Computed values

| crystal | symmetry | system | theory | remark | result | measured |
|---|---|---|---|---|---|---|
| BiInSe3 | P21/m, monoclinic | - | PBEsol+D3 | - | hole mass (harmonic mean over directions) 0.322 m_e | - |
| Rb3PtO2 | P42/mnm, tetragonal | - | SevenNet-0+D3(BJ) (machine-learned potential) | - | elastic constant C44 5.65 GPa; Poisson's ratio (Hill average) 0.350; longitudinal speed of sound in a polycrystal 2.687 km/s; transverse speed of sound in a polycrystal 1.292 km/s; elastic Debye temperature 148.2 K | - |
| Cu3Bi2 | P-3m1, trigonal | - | PBE+D3(BJ) | - | lattice constant a 4.108 Å; lattice constant c 6.749 Å; density 10.25 g/cm³; mean distance to the nearest neighbour 2.584 Å; mean spacing of the layers 6.749 Å | - |
| ordered LiTa0.5Nb0.5O3 (11-20) surface | R-3, rhombohedral | 5.2 Å film | GGA-PBE | - | electron affinity 3.02 eV | - |
| Tl3AsSeS2 | Cm, monoclinic | - | GGA-PBEsol | - | transverse speed of sound in a polycrystal 1.134 km/s; elastic Debye temperature 127.0 K | - |
| Ga2NP (11-20) surface | P3m1, trigonal | 7.1 Å film | RPBE | doubtful: it includes the strain energy of another functional's geometry | surface energy 0.22 J/m² | - |
| La2Zn17 | R-3m | Hf substituting for La, 1 in 4 | r2SCAN+rVV10 | - | density of states within about 0.4 eV of the Fermi level 0.228 states/eV per atom | - |
| Sb2SeS2 | - | 2D sheet | PBE+D3 | - | ionization potential 5.79 eV | - |
| Hf2ZrC3 (10-10) surface | P-3m1, trigonal | 8.6 Å film | WC | - | density of states within about 0.2 eV of the Fermi level 0.637 states/eV per atom | - |
| ordered Hf0.25Zr0.25Ti0.5O2 | I-4m2, tetragonal | neutral titanium vacancy defect (Vac_Ti) (site 2 of 2), 36-atom cell | GGA-PBE | - | mean outward shift of the defect site's first shell of neighbours 0.225 Å; largest shift of a host atom 0.326 Å | - |
| BeZn | R-3m, rhombohedral | - | GGA-PBE | doubtful: it includes the strain energy of another functional's geometry | energy of mixing from Be and Zn in the P63/mmc structure 121.9 meV/atom | - |
| Nb2N3 (10-10) surface | P-3m1, trigonal | 7.8 Å film | GGA-PBEsol | - | surface energy 2.24 J/m² | - |
| ordered Ge0.5Si0.5C | P-4m2, tetragonal | indium substituting for germanium (In_Ge), 1 in 8 | LDA | doubtful | net spin moment of the cell 0.359 μB; largest spin moment on one atom 0.043 μB | - |
| fcc copper (111) surface | - | 10.3 Å film | GGA-PBE | - | work function 4.79 eV | work function 4.86 eV (single crystal, (111) face, photoelectric) |
| ordered Sc2Se1.5Te1.5 | P1, triclinic | neutral selenium vacancy defect (Vac_Se) (site 1 of 2), 30-atom cell | GGA-PBEsol | - | mean outward shift of the defect site's first shell of neighbours 0.517 Å; largest shift of a host atom 0.888 Å | - |
| NiB | Cmcm | (001) surface, 8.9 Å film | GGA-PBEsol | - | mean distance to the nearest neighbour 1.926 Å; distance between the film's outermost nuclei 7.332 Å; shortest distance between two atoms 1.787 Å | - |
| PbSi2C3 | Imm2 | Ga substituting for Si, 1 in 10 | GGA-PBE | - | calculated widest gap near the Fermi level 0.710 eV; calculated gap between filled and empty levels 0.000 eV | - |
| TiSnSe4 | P2/m, monoclinic | 2D sheet, 4 layers | r2SCAN+SOC | - | density of states at the Fermi level 0.239 states/eV per atom | - |
| wurtzite indium phosphide (11-20) surface | P63mc, hexagonal | 6.3 Å film | HSE06@PBE | - | ionization potential 5.88 eV | InP (phase not stated): ionisation energy 5.69 eV (photothreshold) |
| Si5C (100) surface | Imm2, orthorhombic | 3.5 Å film | PET-OMat-S (machine-learned potential) | - | surface energy 1.04 J/m² | - |
| zinc-blende indium nitride (110) surface | - | 5.3 Å film | revPBE+D3(BJ) | - | calculated smallest direct gap 0.830 eV | bulk InN (zincblende, F-43m): band gap 0.61 eV (direct) |
| TaTiSe4 | P-6m2, hexagonal | neutral titanium self-interstitial (Ti_i), 24-atom cell, from the pure elements | PET-OMat-S (machine-learned potential) | doubtful: it includes the strain energy of another functional's geometry | formation energy -2.18 eV | - |
| zinc-blende aluminum antimonide (110) surface | - | 8.7 Å film | HSE | - | ionization potential 5.31 eV | ionisation energy 5.22 eV ((110) face) |
| Ga3PAsSb (11-20) surface | P3m1, trigonal | 4.1 Å film | r²SCAN | - | electron affinity 3.66 eV | - |